{"compound": "fcc Ni", "system": "-1.5% [111] uniaxial strain", "method": "GGA-PBEsol", "volume per atom [Å^3/atom]": 10.3, "experimental value": "unstrained Ni (Fm-3m): volume = 10.94 Å³/atom (diffraction)"}
{"compound": "rhombohedral In2Ga3Al2N7", "space_group": "R3m", "method": "GGA-PBEsol", "volume per atom [Å^3/atom]": 12.2}
{"compound": "tetragonal BaSrCo4P8", "space_group": "P4/mmm", "system": "(001) biaxial strain, ε = +2%", "method": "DFT-LDA", "volume per atom [Å^3/atom]": 16.7}
{"compound": "ZrPt2", "space_group": "Immm", "method": "SevenNet-0 (machine-learned potential)", "volume per atom [Å^3/atom]": 17.7}
{"compound": "trigonal TiMoTaO6", "space_group": "P-31c", "system": "-1.5% [11-20] uniaxial strain", "method": "r²SCAN", "volume per atom [Å^3/atom]": 11.2}
{"compound": "monoclinic Zn4Sn3SiP8", "space_group": "C2", "system": "(001) biaxial strain, ε = +2.4%", "method": "PET-MAD-S 1.6 (machine-learned potential)", "volume per atom [Å^3/atom]": 22.5}
{"compound": "hexagonal GaTe", "space_group": "P6_3/mmc", "system": "at p = 4 GPa", "method": "rev-vdW-DF2", "volume per atom [Å^3/atom]": 27.5, "experimental value": "GaTe (C2/m) at ambient pressure: volume = 29.94 Å³/atom (diffraction)"}
{"compound": "AlB2", "space_group": "P6/mmm", "system": "-1% uniaxial strain along [1-100]", "method": "DFT-LDA", "volume per atom [Å^3/atom]": 8.2}
{"compound": "orthorhombic MnCoB2", "space_group": "Pmc2_1", "system": "at p = 6 GPa", "method": "HSE", "remark": "doubtful: the cell isn't fully relaxed", "volume per atom [Å^3/atom]": 8.4}
{"compound": "rhombohedral LaScO3", "space_group": "R-3c", "method": "MACE-MPA-0 (machine-learned potential)", "volume per atom [Å^3/atom]": 13.5, "experimental value": "LaScO3 (Pnma): volume = 13.31 Å³/atom (diffraction)"}
{"compound": "SrCuO6I", "space_group": "P312", "method": "MACE-MPA-0 (machine-learned potential)", "volume per atom [Å^3/atom]": 14.2}
{"compound": "Mo2W3Ni", "space_group": "Amm2", "system": "at 8 GPa", "method": "r²SCAN", "volume per atom [Å^3/atom]": 14.8}
{"compound": "tetragonal Mo2WGe2", "space_group": "P4/mbm", "method": "GGA-PBEsol", "volume per atom [Å^3/atom]": 15.0}
{"compound": "Mo2RuTe4", "space_group": "P-1", "method": "GGA-PBEsol", "volume per atom [Å^3/atom]": 24.4}
{"compound": "tetragonal V2Pd3", "space_group": "I4/mmm", "system": "-3% [110] uniaxial strain", "method": "r²SCAN", "volume per atom [Å^3/atom]": 14.1}
{"compound": "β-MnO2", "space_group": "P42/mnm", "system": "+1.5% biaxial strain in the (001) plane", "method": "HSE", "volume per atom [Å^3/atom]": 9.3, "experimental value": "unstrained MnO2 (P42/mnm): volume = 9.26 Å³/atom (diffraction)"}